manganese(IV) oxide (space group #102) by PBE (remark: doubtful) → hole effective mass (harmonic mean over directions) 2.152 m_0
Hf$_{2}$ZrO$_{6}$ (space group #71) by PBEsol → formation energy from the elements -3.5 eV per atom
Fe$_{3}$CoTe$_{4}$ (space group #115) by rev-vdW-DF2 → cell parameter a 3.681 Å, unit-cell edge length c 12.55 Å, mass per unit volume 7.191 g/cm3, avg. NN distance r$_{NN}$ 2.528 Å, shortest Te nearest-neighbour distance 2.479 Å, distance from Te to its farthest first-shell neighbor 2.577 Å
ordered Ga$_{0.75}$Al$_{0.25}$As (space group #38), at 4 GPa by PBE → hole effective mass (harmonic mean over directions) 0.123 m_0
K4NiV2O6 (space group C2/m) by PBE+U → maximum spin magnetic moment on a single atom 1.730 μ_B
TaTiSi$_{2}$ (space group #65) by PET-OMAD-S (machine-learned potential) → volume per atom 15 Å³ per atom
VNbO$_{4}$ (space group #65) by r2SCAN → net magnetic moment μ 0.3 μB per atom
LaV$_{4}$Al$_{8}$ (space group #139) by PBE → cell parameter a 9.242 Å, unit-cell edge length c 5.195 Å
FePtNi$_{6}$ (space group #123) by EAM (force field) → incompressibility 186 GPa
MnZnO$_{3}$ (space group #155), -3% biaxial strain in the (0001) plane by LDA (remark: doubtful) → hole effective mass (harmonic mean over directions) 3.556 m_0
ordered ZnSe$_{0.5}$Te$_{0.5}$ (space group #156), +1.5% biaxial strain in the (11-20) plane, other dimensions held by Stillinger-Weber (force field) → softest optical mode frequency at q = 0 (negative if unstable) 75.42 cm⁻¹
TiTaAl$_{2}$ (space group #123) by PET-OMat-S (machine-learned potential) → volume per atom 17 Å³ per atom
Ca2FeMoBi4 (space group P-4m2), at 4.5 GPa by MACE-MPA-0 (machine-learned potential) → volume per atom 25 Å³ per atom
Nb$_{3}$WSi$_{8}$ (space group #71) by MACE-MPA-0 (machine-learned potential) → incompressibility 201 GPa
hcp gold by PBE+D3 (remark: doubtful) → density of states within about 0.2 eV of the Fermi energy 0.309 states/eV per atom
AlInN2 (space group P3m1), on the lattice of AlGaN2 by PBEsol → elastic stiffness constant C$_{33}$ 483.1 GPa, elastic stiffness constant C$_{44}$ 33.14 GPa, VRH Poisson's ratio 0.421, speed of sound (longitudinal, polycrystalline) 7.645 km s⁻¹, speed of sound (shear waves, polycrystal) 2.830 km s⁻¹, elastic Debye temperature θ$_{D}$ 431.2 K
MnFeCo (space group #42) by MEAM (force field) → G$_{VRH}$ 56.24 GPa, aggregate Young's modulus Y (VRH) 152.4 GPa, max. Γ phonon freq. (computed cell) 246.7 cm⁻¹, VRH Poisson's ratio 0.355, speed of sound (longitudinal, polycrystalline) 5.571 km s⁻¹, speed of sound (shear waves, polycrystal) 2.642 km s⁻¹
cinnabar-type CdTe (space group P3221) by LDA+SOC → elastic stiffness constant C$_{44}$ 20.91 GPa, VRH Poisson's ratio 0.337, speed of sound (longitudinal, polycrystalline) 3.311 km s⁻¹, speed of sound (shear waves, polycrystal) 1.642 km s⁻¹, elastic Debye temperature θ$_{D}$ 177.9 K [experimental value: CdTe (F-43m): Poisson's ratio 0.4, longitudinal speed of sound 3.08 km/s, Debye temperature 158 K; CdTe (zincblende, F-43m): transverse speed of sound 1.7 km/s (300 K)]
ZnFe2Se4 (space group Fd-3m) by MACE-MPA-0 (machine-learned potential) → volume per atom 19 Å³ per atom
ordered Ba$_{0.5}$Sr$_{0.5}$ZrO$_{3}$ (space group #225) by PBE → computed band gap 3.1 eV
WMoCrN3 (space group R32) by SCAN → computed band gap 0.0 eV
TiNbVN$_{3}$ (space group #15) by revTPSS (remark: doubtful: it includes the strain energy of another functional's geometry) → formation energy from the elements -1.2 eV per atom
Zr$_{6}$CN$_{5}$ (space group #12), on the lattice of Ti6CN5 by optB88-vdW → density of states within about 0.4 eV of the Fermi energy 0.221 states/eV per atom
TiSi2O6 (space group C222) by r2SCAN (remark: doubtful: it includes the strain energy of another functional's geometry) → formation energy from the elements -3.1 eV per atom
β-trilithium phosphate, +0.8% uniaxial strain along [001] by HSE06@PBE → computed band gap 7.7 eV [experimental value: unstrained Li3PO4 (Pnma): optical gap 8.37 eV (single crystal, 78 K, optical absorption edge at K = 100 cm-1)]
TaWCN (space group #25) by MACE-MPA-0 (machine-learned potential) → formation energy from the elements -0.4 eV per atom
Na6PBi (space group P-6m2), +2.25% biaxial strain in the (0001) plane by PBEsol → E$_{strain}$ 3.892 meV atom⁻¹, direction-averaged in-plane stress σ$_{ip}$ (positive for tension) 1.182 GPa
ordered TiS$_{0.5}$Se$_{1.5}$, isolated sheet, on the lattice of Sn2SSe3 by PBEsol → electron affinity 5.3 eV
fcc copper by MACE-MPA-0 (machine-learned potential) → G$_{VRH}$ 45.76 GPa, aggregate Young's modulus Y (VRH) 122.9 GPa, elastic stiffness constant C$_{11}$ 157.6 GPa, elastic stiffness constant C$_{12}$ 117.4 GPa, elastic stiffness constant C$_{44}$ 78.57 GPa [experimental value: shear modulus 46 GPa (fcc), Young's modulus 120 GPa (293 K, soft), C11 168 GPa (single crystal, 300 K), C12 123 GPa (fcc, single crystal, 298 K), C44 75 GPa (cubic, single crystal, 298 K)]
CaMn$_{3}$Al$_{9}$ (space group #12) by PBE → volume per atom 16 Å³ per atom
SnWS$_{4}$ (space group #156) by rev-vdW-DF2 → mass per unit volume 5.811 g/cm3, avg. NN distance r$_{NN}$ 2.500 Å, cell parameter a 3.471 Å, unit-cell edge length c 11.80 Å, avg. NN distance at the W site (6 neighbors) 2.464 Å
ZrSiC2 (space group P3m1), +3% uniaxial strain along [1-100] by PBE (remark: doubtful) → average high-frequency dielectric constant 15.59, long-wavelength refractive index n$_{∞}$ averaged over polarisation directions 3.948